Computed values

Calculations on BiPb in C2/m, no. 12 (uniaxial strain ε = +1% along [100]) with DFT (r2SCAN) yield a computed energy band gap of 0.0 eV.
Calculations on a sheet of Al4TeSe2S (uniaxial strain of +1% in the sheet plane, transverse to the shortest primitive vector) with PET-OMAD-S+D3(BJ) (machine-learned potential) yield a lowest q = 0 optical phonon frequency ν_opt (minus sign if imaginary) of 42.40 cm^-1.
With DFT (PBEsol), we obtain for zincblende SiGe a volume of 21 Å3/atom.
Calculations on NiAs-type molybdenum mononitride in P63/mmc, no. 194 (+3% shear deformation between [0001] and [11-20]) with DFT (PBE) (remark: doubtful: the run may have ended in a false, metastable or unconverged electronic or spin state) yield a mean density of states in a window of roughly ±0.2 eV centred on E_F of 0.473 states/eV per atom and a ⟨v_F⟩ of 7.763 10⁵ m/s.
With DFT (PBEsol), we obtain for cesium silver antimony chloride double perovskite (+2% (110) biaxial strain) a lowest q = 0 optical phonon frequency ν_opt (minus sign if imaginary) of 15.28 cm^-1, a mean clamped-ion dielectric constant of 4.745 and a static refractive index n(0) averaged over directions of 2.178.
With LAK, we obtain for a sheet of BiHgSeS2 a computed direct band gap of 1.308 eV.
Calculations on ZrHfN2 in P4/mmm, no. 123 with DFT (PBE) yield a formation energy from the elements of -1.7 eV per atom.
With GFN1-xTB (tight binding), we obtain for In6P5As in Pm, no. 6 (+2% (001) biaxial strain) an E_strained − E_unstrained of 7.004 meV atom⁻¹ and an average in-plane stress (tensile positive) of 2.135 GPa.
With DFT (r2SCAN), we obtain for MoNbTa2P4 in P3m1, no. 156 (+4.5% biaxial strain in (0001), no Poisson relaxation) a mean density of states in a window of roughly ±0.2 eV centred on E_F of 0.303 states/eV per atom, an E_strained − E_unstrained of 74.46 meV atom⁻¹ and an average in-plane stress (tensile positive) of 15.71 GPa.
Calculations on Al2AsSb in P-4m2 with DFT (PBEsol) (remark: doubtful) yield a mean clamped-ion dielectric constant of 11.50 and a static refractive index n(0) averaged over directions of 3.391.
Calculations on β-Y2Si2O7 in C2/m (-3% biaxial strain in the (100) plane) with DFT (PBEsol) yield a volume of 13 Å3/atom. In experiments on unstrained Y2Si2O7 (C2/m), the volume is 12.91 Å³/atom (100 K, diffraction).
Calculations on SiGe3 in P3m1, no. 156 with DFT (LDA) yield a formation energy from the elements of 0.0 eV per atom.
Calculations on LaYAl2O6 in I-42m (+1% biaxial strain in the (100) plane) with r²SCAN+D3(BJ) yield a hole effective mass (harmonic mean over directions) of 1.032 m_e, an E_strained − E_unstrained of 2.970 meV atom⁻¹ and an average in-plane stress (tensile positive) of 4.490 GPa.
With MACE-MPA-0 (machine-learned potential), we obtain for ScCu3In2O6 in C2/m a Voigt–Reuss–Hill shear modulus of 33.74 GPa, a VRH Young's modulus of 92.16 GPa, a Poisson's ratio (Voigt–Reuss–Hill average) of 0.366, a longitudinal wave velocity of the polycrystalline aggregate of 5.358 km s⁻¹, a shear sound speed (polycrystalline) of 2.464 km s⁻¹ and a Debye temperature from elastic constants of 343.1 K.
With PBE0@PBE, we obtain for AlGaN2 in Pmn21, no. 31 a computed direct band gap of 4.951 eV.
With PW91, we obtain for V2InC in P63/mmc a volume of 13 Å3/atom.
Calculations on In3PAsSb in P3m1, no. 156 (+4.5% shear deformation between [1-100] and [0001]) with DFT (LDA) yield a computed energy band gap of 0.0 eV.
Calculations on zincblende hafnium carbide (uniaxial strain ε = +2.4% along [111]) with SevenNet-l3i5+D3(BJ) (machine-learned potential) yield a volume of 16 Å3/atom.
With PBE0, we obtain for In4Te2SeS in Pm, no. 6 a computed energy band gap of 1.9 eV.
Calculations on MgCa3LiB3N6 in R-3m, no. 166 (+2.4% (0001) biaxial strain) with DFT (r2SCAN) (remark: without LO-TO splitting) yield a highest Γ-point phonon frequency of 1762 cm^-1.
With TASK, we obtain for mercuric bromide in P42/nmc, no. 137 a computed direct band gap of 2.497 eV. When HgBr2 (Cmc21) is measured, the band gap is 3.5 eV.
With DFT (PBE), we obtain for CrTaC2 in P-6m2, no. 187 (at 10 gigapascals) a relative volume change of -3.694 %.
Calculations on SnPd in Pnma, no. 62 (-2% (100) biaxial strain) with DFT (PBEsol) yield a mean density of states in a window of roughly ±0.2 eV centred on E_F of 0.243 states/eV per atom and an average in-plane stress (tensile positive) of -2.533 GPa.
Calculations on CuPt-ordered GaInSb2 (+2% biaxial strain in (0001), no Poisson relaxation) with PET-OMat-S (machine-learned potential) yield an E_strained − E_unstrained of 7.642 meV atom⁻¹ and an average in-plane stress (tensile positive) of 1.725 GPa.
With DFT (LDA), we obtain for Ga2SeS in P-6m2, no. 187 (-1.2% (0001) biaxial strain) a hole effective mass (harmonic mean over directions) of 0.305 m_e, an E_strained − E_unstrained of 3.085 meV atom⁻¹ and an average in-plane stress (tensile positive) of -1.701 GPa.
With RPBE, we obtain for GaAlAs2 in P3m1, no. 156 a hole effective mass (harmonic mean over directions) of 0.140 m_e.
Calculations on NbTaNa2O6 in R3, no. 146 with HSE06@PBE yield a computed direct band gap of 4.702 eV.
Calculations on rutile vanadium dioxide with DFT (LDA) yield a mean density of states in a window of roughly ±0.2 eV centred on E_F of 0.652 states/eV per atom, a near-E_F spin polarization of 56.52 % and a maximum local spin moment of 0.827 μ_B.
Calculations on high-temperature clinoenstatite (magnesium metasilicate) in C2/c, no. 15 (uniaxial strain ε = -1% along [010]) with DFT (PBEsol) yield a conduction-band effective mass of 0.43 m_e.
With PBE+D3(BJ), we obtain for InBi3Se3Te3 in R3m, no. 160 (remark: doubtful: the gap is so narrow that the bands may be inverted) a hole effective mass (harmonic mean over directions) of 0.271 m_e.
Calculations on trichromium silicide in Fm-3m, no. 225 with DFT (LDA) (remark: doubtful) yield a computed energy band gap of 0.0 eV. Experiment gives Cr3Si (A15, Pm-3n) a band gap of 0 eV (metallic, no gap).
Calculations on boron nitride in P-6m2, no. 187 (initial space group P-6m2) with SevenNet-0 (machine-learned potential) (remark: doubtful: it includes the strain energy of another functional's geometry) yield a formation energy from the elements of -1.3 eV per atom. Measurements on BN (phase not stated) find a formation enthalpy of -1.318 eV/atom (298 K).